Calculated properties

Within HSE06+D3(BJ), Cu₂TiCl₆ (R3) (remark: doubtful) is found to have a harmonic mean of the directional hole effective masses of 1.314 m_0.
HgSbOSe (C2) was studied in TM, where its mean atomic volume equals 20.5 A^3/atom.
Mn₃GaC (Pm-3m) was studied in PBEsol, where its N(E) within ~0.4 eV of E_F equals 0.880 states/eV per atom, its spin polarization near E_F equals -26.12 %, its frequency of the highest optical mode at Γ in the computed cell equals 753.6 cm-1 and its maximum local spin moment equals 1.202 μB. In experiments on it, the ordered moment is 1.8 μB (for Mn, in the antiferromagnetic state, by neutron diffraction).
Within PET-MAD-S 1.6 (machine-learned potential), VTaRh6 (P4/mmm) is found to have an arithmetic mean of the Voigt and Reuss shear moduli of 139.1 GPa, an E_Hill of 348.7 GPa, an elastic constant C11 of 442.9 GPa, an elastic constant C12 of 100.3 GPa, an elastic constant C13 of 167.0 GPa and an elastic constant C33 of 366.2 GPa.
Y₆InSnC₂ (Fm-3m) was studied in MACE-MPA-0 (machine-learned potential), where its bulk modulus equals 82 GPa.
Within PBEsol, Cu₅AuIn₂ (I4/mmm) is found to have a mean atomic volume of 14.4 A^3/atom.
TaTe₄ (P4/mcc) (uniaxial strain ∥ [001]: +1.6%) was studied in r2SCAN, where its strain energy equals 2.371 meV/atom and its uniaxial stress (tension positive) equals 1.534 GPa.
ZrNbW₄ (F-43m) was studied in PBEsol, where its frequency of the lowest Γ-point optical mode (negative values denote imaginary frequencies) equals 123.7 cm-1, its λ equals 0.298 and its electron MFP at 300 K equals 9.369 nm.
Within HSE06, SrMgZn2Ge2 (P-3m1) is found to have a N(E) within ~0.2 eV of E_F of 0.106 states/eV per atom.
Ru3Al5 (Pmm2) was studied in LDA, where its N(E) within ~0.2 eV of E_F equals 0.828 states/eV per atom.
Mg₂Zn₃Al (R-3m) ((0001) in-plane biaxial strain of -1.6%) was studied in HSE06, where its computed bandgap energy equals 0.00 eV.
Within r2SCAN, Ag2ZnPbTe4 (I-42m) (at 1 GPa) is found to have a mean atomic volume of 32.3 A^3/atom.
LuNi₄Au (F-43m) was studied in optB86b-vdW+SOC, where its N(E) within ~0.2 eV of E_F equals 1.105 states/eV per atom.
Within PBEsol, trigonal BaSi₂ ((11-20) in-plane biaxial strain of -1.5%) (remark: doubtful) is found to have a mean carrier speed at the Fermi energy of 5.753 10⁵ m/s and a direction-averaged resistivity scaling figure of merit (ρ_0λ) of 19.52 10⁻¹⁶ Ω m².
Within LDA, Ag₂TlBiCl₆ (R3) (remark: doubtful) is found to have a harmonic mean of the directional hole effective masses of 1.166 m_0.
Within r2SCAN, HgPbSnSe₃ (P3m1) is found to have a N(E) within ~0.2 eV of E_F of 0.085 states/eV per atom.
Ta₄WN₅ (P-6m2) was studied in HSE06, where its computed bandgap energy equals 0.00 eV.
Sc6AlGaSi4 (C2/m) (-1.6% biaxial strain in the (001) plane) was studied in LDA, where its N(E) within ~0.4 eV of E_F equals 0.564 states/eV per atom.
Within PBEsol, Ge₃Pb₆C (R3m) is found to have a frequency of the lowest Γ-point optical mode (negative values denote imaginary frequencies) of 13.24 cm-1.
Within PBEsol, InGa₃AlP₅ (Imm2) (remark: without LO-TO splitting) is found to have a maximum zone-center phonon frequency (no LO-TO splitting) of 444 cm-1.
Within r2SCAN+SOC, Sc4Zr2ZnGaC2 (I4/mmm) (remark: doubtful: the cell and its end members may not have kept one structure) is found to have a mixing enthalpy with respect to P4/mmm Sc₂ZrGaC and P4/mmm Sc₂ZrZnC of -13.83 meV/atom.
Within DD-RSH-CAM, CaAlGa₃O₇ (P1) is found to have a computed minimum vertical band gap of 6.965 eV.
Within QSGW, Mg₂AlTaO₆ (Fm-3m) is found to have a computed minimum vertical band gap of 4.323 eV.
Within B1WC, YSc₂In₃Se₆ (C2/m) is found to have a computed bandgap energy of 0.99 eV.